| Compound | Space group | System | Functional | Remark | Result | observed |
|---|---|---|---|---|---|---|
| NdMn6SiGe5 | P-6m2 | - | MACE-MPA-0 (machine-learned potential) | - | transverse acoustic velocity vT in polycrystalline form 3.245 km s⁻¹; ΘD (elastic) 435.2 K | - |
| wurtzite InAs | P63mc | - | DFT-PBEsol | - | volume per atom 28 Å3/atom | InAs (F-43m): volume = 27.79 Å³/atom (diffraction) |
| MgCuSn | F-43m | (110) surface, 8.8 Å thick layer | DFT-PBE | - | work function φ 4.3 eV | - |
| anatase HfO2 | - | (110) surface, 4.2 Å thick layer | DFT (LDA) | - | conduction band minimum below the vacuum level 3.0 eV | HfO2 (phase not stated): electron affinity = 2.7 eV |
| spinel CdAl2Se4 | - | As substituting for Se (AsSe), As doping level: 3.12% | DFT (LDA) | - | calculated largest eigenvalue gap in the neighborhood of the Fermi level 1.173 eV; calculated energy gap between occupied and unoccupied states 0.000 eV | undoped CdAl2Se4 (I-4): band gap = 3.08 eV (13 K, optical energy gap) |
| ordered Sn0.5Si0.5O2 | Pmmm | - | DFT (r2SCAN) | - | volume per atom 10 Å3/atom | - |
| ordered Rb0.5K0.5H | R-3m | (11-20) surface, 6.2 Å thick layer | PBE+D3(BJ) | - | calculated band gap 2.1 eV | - |
| Ga3AlO6 | R3 | In substituting for Al, 1 in 4 | PBEsol+D3(BJ) | doubtful: it includes the strain energy of another functional's geometry | substitution energy 4.3 eV | - |